First-principles data

r2SCAN predicts that AgSrTeF (#129) has a volume of 22.8 Å³/atom.

r2SCAN gives Au2Ga2Sb (P63/mmc) a density of 10.38 g/cm³, an energy above competing phases of 54 meV/atom, a cohesive energy of 3.15 eV/atom and a states at Fermi level of 0.34 per eV per atom.

r2SCAN+rVV10 gives RbAg2SbTe3 (#8) a formation energy of -0.34 eV/atom.

r2SCANh predicts that Li3B13N14 (#4) has a calculated least direct gap of 2.96 eV, a density of 2.06 g/cm³ and an energy above competing phases of 40 meV/atom.

r2SCAN gives SrAg2Zn2 (I4/mmm) a spin polarisation of the current, negative for the minority spin of 0.0 %.

r2SCAN+U gives MnPdF3 (P4/mmm) a largest atomic moment of 4.00 μB, a magnetisation of 0.00 T, a size of the spin polarisation at Fermi level of 0.0 % and a lead of parallel spins over the best other order of -7 meV per magnetic atom.

PBE predicts that Sn2O2F9 (Immm) has a formation energy of -1.85 eV/atom.

r2SCAN predicts that Sr2LaMn2O7 (#107) has a volume of 12.4 Å³/atom.

r2SCAN+U predicts that RbCuCoF7 (#2) has a volume of 13.5 Å³/atom.

r2SCAN+U gives LiFe2F6 (#5) a volume of 11.4 Å³/atom. As measured, LiFe2F6 (P42nm) has a volume of 11.34 Å³/atom (diffraction).

r2SCAN gives BaInSn (#187) a density of 5.81 g/cm³, an energy above competing phases of 11 meV/atom, a cohesive energy of 3.26 eV/atom and a states at Fermi level of 0.38 per eV per atom.

r2SCAN+rVV10 gives Na2Pd2PtS4 (#71) a net magnetic moment of 0.00 μB/atom.